crystal	symmetry	measured	functional	formation energy [eV per atom]
CsY10O10	#139	-	r²SCAN+rVV10	-3.04
Y3CuSiS7	#173	-	r2SCAN meta-GGA	-1.77
YPd5Ag2Hg2	#65	-	r2SCAN meta-GGA	-0.41
Hf31WO64	P-42m	-	r2SCAN meta-GGA	-3.69
SrY3Ge4	Pmmn	-	r2SCAN meta-GGA	-0.89
RhAuPb2	#164	-	r2SCAN meta-GGA	-0.10
TiSi2O6	#5	-	r2SCAN meta-GGA	-3.07
CoPdPt2	#160	-	r2SCAN meta-GGA	-0.05
BaIrTe3	#62	-	r2SCAN meta-GGA	-0.91
MgWN2	#11	-	r²SCAN+rVV10	-0.90
NbAu2	#139	-	r2SCAN meta-GGA	-0.15
cubic CdF2	-	formation enthalpy -700 kJ/mol, or -2.42 eV/atom (298 K, thermochemical tables)	r2SCAN meta-GGA	-2.50
anticotunnite Li2O	-	Li2O (fluorite type, Fm-3m): formation enthalpy -142.4 kcal/mol, or -2.058 eV/atom (298 K)	r2SCAN meta-GGA	-1.89
Mg3CdV2F12	#35	-	r²SCAN+U	-3.32
Na7SrAl8O15N	#1	-	r2SCAN meta-GGA	-2.72
Sr5TeSe4	#166	-	r²SCAN+rVV10	-2.31
Ca3BN3	#123	-	r2SCAN meta-GGA	-1.27
LiPt5Cu3	#164	-	r2SCAN meta-GGA	-0.27
YNb2C3	#164	-	r2SCAN meta-GGA	-0.58
Zn15Ni13Al2O30(OH)2	#8	-	r²SCAN+U	-1.53
Y7Al16SbN24	#6	-	r²SCANh	-1.54
PmCdF5	#2	-	r²SCAN+rVV10	-3.66
Ba5Sc2Hf2O11F2	I4/mmm	-	r2SCAN meta-GGA	-3.66
Be3TeSe2	#9	-	r²SCAN+rVV10	-0.76
Cu4Te2SeF	#121	-	r2SCAN meta-GGA	-0.34
Pb2MgSe3	Pnma	-	r²SCAN+rVV10	-0.84
Cd5ZnO6	#12	-	HSE06 hybrid DFT	-1.07
Pt5Ag10Sn	R-3m	-	r2SCAN meta-GGA	-0.07
Si2P3H	#36	-	r2SCAN meta-GGA	-0.10
KBa2CuB12Se2	#20	-	r2SCAN meta-GGA	-0.55
SrPtSi4O10	#130	-	HSE06 hybrid DFT	-2.67
TiGe2O6	#15	-	r2SCAN meta-GGA	-2.27